[rigid-ion Morse (force field)] O6SnSr2Ti (space group Fm-3m): cell volume per atom = 12.7 A^3/atom
[PBE+D3(BJ)] Se4SnTa (space group P-3m1): cell volume per atom = 23.3 A^3/atom
[EAM (force field)] AgAu2 (space group Immm), -4.5% equibiaxial strain in (001): cell volume per atom = 16.6 A^3/atom
[PBEsol] B8CrMo (space group C2/m), uniaxial strain ε = -1.6% along [010]: cell volume per atom = 7.8 A^3/atom
[PBE+U] Ba2Cr2O7Sr (space group I4/mmm): cell volume per atom = 13.8 A^3/atom
[PBE] α-cristobalite silicon(IV) oxide (space group P41212): cell volume per atom = 14.2 A^3/atom; vs experiment: volume 14.36 Å³/atom (301 K, diffraction)
[CHGNet 0.3.0 (machine-learned potential)] GeMoSi3W (space group Amm2): cell volume per atom = 14.1 A^3/atom
[CHGNet 0.3.0 (machine-learned potential)] Pd2InSb (space group Pmma), +2% biaxial strain in the (010) plane: cell volume per atom = 20.8 A^3/atom
[GFN1-xTB (tight binding)] β-gallium sesquioxide: cell volume per atom = 11.2 A^3/atom; vs experiment: volume 10.44 Å³/atom (273 K, diffraction)
[PBE] 15R-zinc monosulfide: cell volume per atom = 20.3 A^3/atom; vs experiment: volume 19.85 Å³/atom (15-layer polytype, diffraction)
[PBEsol] HfMoSe5 (space group I4mm): cell volume per atom = 39.5 A^3/atom
[SevenNet-l3i5 (machine-learned potential)] CrTaTe4 (space group Cmmm): cell volume per atom = 28.8 A^3/atom